r²SCAN+U gives Mn3F7 (space group #9) an enthalpy of formation of -2.83 eV/atom.
r²SCAN predicts that NbV5Ge2C (space group #38) has an enthalpy of formation of -0.42 eV/atom.
r²SCAN gives Cu3MnSe2S2 (space group Cmm2) an enthalpy of formation of -0.41 eV/atom.
r²SCAN+rVV10 predicts that CsRbO (space group #62) has an enthalpy of formation of -1.15 eV/atom.
r²SCAN predicts that YRe3B2 (space group #191) has an enthalpy of formation of -0.21 eV/atom.
GGA-PBE predicts that YUAs2 (space group #166) has an enthalpy of formation of -1.16 eV/atom.
r²SCAN+rVV10 predicts that RbCdCl3 (space group P4/mmm) has an enthalpy of formation of -1.78 eV/atom. Experiment gives RbCdCl3 (Pnma) a formation enthalpy of -856.3 kJ/mol (by solution calorimetry).
r²SCAN gives ordered CuGa0.5Al0.5Se2 (space group #121) an enthalpy of formation of -0.65 eV/atom.
r²SCAN+rVV10 gives Bi2GaAlO6 (space group Pm) an enthalpy of formation of -2.03 eV/atom.
r²SCAN predicts that Cr6ZnAs6Te (space group R3m) has an enthalpy of formation of -0.37 eV/atom.
HSE predicts that K3BeF5 (space group #215) has an enthalpy of formation of -3.08 eV/atom.
r²SCAN predicts that LaCuOS (space group P4/nmm) has an enthalpy of formation of -2.27 eV/atom.
r²SCAN+rVV10 predicts that CuScSe2 (space group P3m1) has an enthalpy of formation of -1.28 eV/atom.
r²SCAN+U gives KTlCoWO6 (space group Imm2) an enthalpy of formation of -1.58 eV/atom.
r²SCAN+rVV10 gives MnAl2Te4 (space group #121) an enthalpy of formation of -0.54 eV/atom.
HSEsol predicts that ordered SrSe0.5S0.5 (space group #166) has an enthalpy of formation of -2.33 eV/atom.
r²SCAN+rVV10 predicts that KNiAlF6 (space group C2/m) has an enthalpy of formation of -3.19 eV/atom.
r²SCAN+rVV10 predicts that NaY2CuTe4 (space group #160) has an enthalpy of formation of -1.30 eV/atom.
r²SCAN predicts that Nb5SiB2 (space group #140) has an enthalpy of formation of -0.73 eV/atom.
GGA-PBE gives cesium hexachlorobismuthate(III) (space group #14) an enthalpy of formation of -1.70 eV/atom.
r²SCAN gives Co9P (space group Cmcm) an enthalpy of formation of -0.04 eV/atom.
r²SCAN predicts that LuVO3 (space group #148) has an enthalpy of formation of -3.16 eV/atom.
r²SCAN gives chromium(III) telluride (space group #206) an enthalpy of formation of -0.38 eV/atom.
HSE gives K2SrGe4 (space group #160) an enthalpy of formation of -0.28 eV/atom.
r²SCAN predicts that MnRuSi (space group #189) has an enthalpy of formation of -0.56 eV/atom.
HSEsol predicts that pseudocubic cadmium indium selenide has an enthalpy of formation of -0.69 eV/atom.
r²SCAN gives LiV2Cl6 (space group #163) an enthalpy of formation of -1.72 eV/atom.
r²SCAN+U gives NaNiRuO4 (space group #6) an enthalpy of formation of -1.37 eV/atom.
r²SCAN+U+rVV10 predicts that NaAg4Mn2Cl12 (space group #2) has an enthalpy of formation of -1.01 eV/atom.
r²SCAN+rVV10 gives potassium triniobate (space group #11) an enthalpy of formation of -2.87 eV/atom.
r²SCAN+rVV10 gives AuIrTeBr2 (space group C2/m) an enthalpy of formation of -0.26 eV/atom.
r²SCAN+rVV10 gives potassium vanadium trifluoride (space group #20) an enthalpy of formation of -3.08 eV/atom.